{"compound": "MgIrIn", "space_group": "P42/mmc", "system": "(100) facet", "method": "r2SCAN", "work function φ [eV]": 3.8}
{"compound": "layered alpha-lithium aluminium oxide", "system": "temperature: 300, grain: 20", "method": "Boltzmann equation in r2SCAN", "directionally averaged lattice thermal conductivity κ_L at 300 K from the r2SCAN phonon BTE [W/m·K]": 23.89, "minimum principal component of κ_ph(300 K) from the BTE at the r²SCAN level [W/m·K]": 10.86, "κ_L anisotropy (max/min) at 300 K from the r²SCAN phonon BTE": 2.80, "mean ratio of phonon line width to phonon frequency at 300 K (DFT-BTE, r2SCAN) [%]": 1.40, "wave-like tunneling fraction of the lattice thermal conductivity at 300 K from the Boltzmann transport equation with r2SCAN [%]": 1.68, "r²SCAN κ_l,avg at T = 300 K and grain size d = 20 nm [W/m·K]": 12.7, "expt.": "LiAlO2 (P41212): thermal conductivity = 13.5 W/(m K) (300 K, experimental value quoted from Ortiz et al.)"}
{"compound": "AgZn2InSe4", "space_group": "I-42m", "method": "DD-RSH-CAM with spin-orbit coupling", "offset of the lowest direct gap above the band gap calculated with DD-RSH-CAM [eV]": 0.00}
{"compound": "Al2WN4", "space_group": "I-42d", "system": "(101) facet", "method": "r2SCAN", "surface formation energy [J/m2]": 1.8}
{"compound": "MgCd2GeTe2Se2", "space_group": "R3m", "method": "DD-RSH-CAM with spin-orbit coupling", "computed electronic band gap [eV]": 1.4}
{"compound": "alpha-diantimony tritelluride", "method": "r2SCAN+D4", "average volume per atom [Å³/atom]": 33, "expt.": "volume = 31.24 Å³/atom (diffraction)"}
{"compound": "Ca4Sb2S", "space_group": "I-42d", "method": "r2SCAN+rVV10", "average volume per atom [Å³/atom]": 28}
{"compound": "Co3FeO4", "space_group": "Pm-3m", "method": "r2SCAN", "largest site-resolved magnetic moment [μ_B]": 3.52, "magnetisation μ_0M [T]": 0.00}
{"compound": "MgZnS2", "space_group": "I-42d", "system": "temperature: 300", "method": "HSE06", "lattice thermal cond. κ_latt ∥ c (T = 300 K, HSE06, Boltzmann eq.) [W/m·K]": 15.57}
{"compound": "CsAsOF2", "space_group": "P212121", "system": "(101) facet", "method": "r2SCAN", "surface formation energy [J/m2]": 0.2}
{"compound": "ScGaO3", "space_group": "I-4m2", "method": "r2SCAN", "mass density [g cm⁻³]": 4.65, "decomposition energy ΔE_d (compound minus competing phases) [meV/atom]": 82, "atomization energy per atom [eV per atom]": 5.97}
{"compound": "HfTa6TeO20", "space_group": "P-4m2", "method": "a calculation of effective masses (r2SCAN on HSE06's structure, without spin-orbit coupling)", "splitting between the lowest and next conduction bands at the conduction band minimum [eV]": 1.88, "minimum splitting between the top two valence bands near the VBM [eV]": 0.04, "m_h* along the lightest direction [m_e]": 0.94, "splitting between the spin-up and spin-down valence band maxima [eV]": 0.00, "vertical energy spacing from the valence band edge to the next band below [eV]": 0.09}
{"compound": "MgBeSiO4", "space_group": "Pnma", "method": "r2SCAN", "magnetic moment [Bohr magnetons per atom]": 0.0}
{"compound": "AlCr2Te4", "space_group": "Fd-3m", "system": "(100) facet", "method": "r2SCAN", "surface formation energy [J/m2]": 0.5}
{"compound": "Pb4Hf3TiO12", "space_group": "Pc", "method": "r2SCAN", "bulk modulus B_0 [GPa]": 130}
{"compound": "SrB4S7", "space_group": "Pmn21", "method": "r2SCAN", "enthalpy of formation [eV per atom]": -0.8}